Simulation summary

compound, space group, case, functional, volume per atom [A^3/atom], experiment
monoclinic Rb₂SiF₂Cl₄, C2/m, -, r2SCAN, 25.0, -
tetragonal Ir₂Zr₂La, I4/mmm, -, vdW-DF2, 24.5, -
tetragonal RhPtMo₂, I4/mmm, -, LDA, 14.4, -
rhombohedral In₅NP₂As₂, R3m, -1.6% biaxial strain parallel to (0001), PBEsol, 23.8, -
trigonal SnHgSeTe, P3m1, -, r2SCAN, 34.8, -
trigonal Sr₃Bi₂ (tristrontium dibismuthide), P-3m1, -, r2SCAN, 40.9, -
tetragonal AgH₂N, P-42₁m, -, SevenNet-l3i5+D3(BJ) (machine-learned potential), 9.0, -
Heusler SnPd₂Lu, -, -, r2SCAN+SOC, 18.5, volume 18.34 Å³/atom (diffraction)
SrCa2O3, P-3m1, at 2 GPa, SOGGA11, 15.3, -
monoclinic ZnMgSi₂As₄, Pc, -, PBEsol+D3(BJ), 22.2, -
orthorhombic NbAg₃Se₂Te₂, Cmm2, -, SevenNet-0 (machine-learned potential), 32.1, -
AlB2-type titanium diboride, P6/mmm, -, N12, 8.3, volume 8.59 Å³/atom (diffraction)